Calculated properties

La₂BaO₄ [Fd3̄m, No. 227]; G0W0 with spin-orbit coupling; calculated band gap: 5.21 eV
BaS₂ [C2/c, No. 15]; r2SCAN+rVV10; ΔE_f: -1.69 eV atom⁻¹
Ca₃NBr₃ [P2₁/m, No. 11]; r2SCAN+rVV10; magnetic moment: 0.00 Bohr magnetons per atom
CuGdKO₃ [C2/m, No. 12]; r2SCAN+U+rVV10; G: 52 GPa; tensile modulus: 132 GPa
SrZrO3 [Pnma]; r²SCAN; magnetic moment: 0.00 Bohr magnetons per atom
Mg3MoN4 [I-42m]; r²SCAN; ΔE_f: -0.96 eV atom⁻¹
MnF₂ [Fm3̄m, No. 225]; r2SCAN+U; mean atomic volume: 11.5 Å3/atom; vs observed: MnF2 (P42/mnm): volume 13.10 Å³/atom (diffraction)
Ti₄SiC₂ [P6₃/mmc, No. 194]; r²SCAN; mean atomic volume: 13.0 Å3/atom
CaLi₂I₄ [Cmmm, No. 65]; r2SCAN+rVV10; B_0: 19 GPa
CaAl4Si2O10(OH)2 [Cc]; r²SCAN; ΔE_f: -2.96 eV atom⁻¹; vs observed: formation enthalpy -3.0686 eV/atom (margarite, 298.15 K)
TiGeSi [Cmcm]; r²SCAN; crystallographic density D_x: 5.43 g/cm³; E_compound − E_competing phases: 56 meV/atom; E_coh: 4.89 eV atom⁻¹; D(E_F): 0.23 per eV per atom
Th₃Cr₂N₆ [I4/mmm, No. 139]; r²SCAN; G: 125 GPa; tensile modulus: 313 GPa
Zn₂MgTe₃ [Cc, No. 9]; TASK; calculated direct–fundamental bandgap difference (TASK): 0.00 eV
ZrMgN₂ [I4₁/amd, No. 141], light: sun, lifetime: 1, gap: HSE06, bands: semilocal; a photovoltaic cell's simulation (drift-diffusion, with HSE06's gap and AMSET on r2SCAN's bands); photovoltaic efficiency η in sunlight: 4.7 %; open-circuit photovoltage under sunlight: 0.76 V; short-circuit photocurrent normalised to incident solar power: 89 mA/W; FF under sunlight: 69 %
FeBeTe₂ [P4̄m2, No. 115]; r2SCAN+rVV10; B_0: 53 GPa
AsPO₄ [Pnma, No. 62]; HSE06+D3; magnetic moment: 0.00 Bohr magnetons per atom
NiMnSi [Pnma, No. 62]; r²SCAN; max. atomic moment: 3.15 μ_B; magnetization: 0.99 T; magnitude of the spin polarisation P at the Fermi energy: 10 %; FM stabilisation energy against the most favourable competing order: 55 meV per magnetic atom; vs observed: net moment 0.873 μB/atom
AlFe₃Mn [P2₁/c, No. 14]; r2SCAN+DMFT at 600 K with a fixed double counting; relative DMFT spectral weight of the magnetic ions at the poorer gap edge (taken as 0 for no gap or a gap set by a wide band): 0.00 %
Co₄SrAs₁₂ [Im3̄, No. 204]; r²SCAN; mean atomic volume: 17.0 Å3/atom
Ru₂WMg(111) [Fm3̄m, No. 225]; r²SCAN; surface formation energy: 2.96 J/m2
AlAs; r2SCAN+rVV10; calculated minimum direct band gap: 2.66 eV; vs observed: smallest direct gap 3.1 eV (0 K, at zone centre)
GaLi₅F₈ [P4₃32, No. 212]; r²SCAN; mean atomic volume: 9.8 Å3/atom
PbBa₂ [Pnma, No. 62]; r²SCAN; calculated band gap: 0.26 eV
Ca₃As₂O₈(112̄0) [R3̄m, No. 166]; r2SCAN+rVV10; surface formation energy: 0.97 J/m2
FeCo2Al8 [Immm]; r²SCAN; mean atomic volume: 13.6 Å3/atom
GaLuO₃(213̄0) [P6₃cm, No. 185]; r²SCAN; surface formation energy: 1.17 J/m2
Hf4ON [P21/c]; r²SCAN; crystallographic density D_x: 13.49 g/cm³; E_compound − E_competing phases: 41 meV/atom; E_coh: 7.13 eV atom⁻¹; D(E_F): 0.43 per eV per atom
GaTeCl [Pnnm, No. 58]; r2SCAN+rVV10; ΔE_f: -0.88 eV atom⁻¹
SiSe [Cmc21]; HSE; HSE06 band gap of the free-standing monolayer: 1.48 eV
Ga₂Y₄O₉ [P2₁/c, No. 14]; HSE; calculated band gap: 5.33 eV
NiTiH₃ [Cmcm, No. 63]; r²SCAN; mean atomic volume: 6.8 Å3/atom
A15 Cr₃Ge(211), non-spin-polarized; GGA-PBEsol; WF: 4.50 eV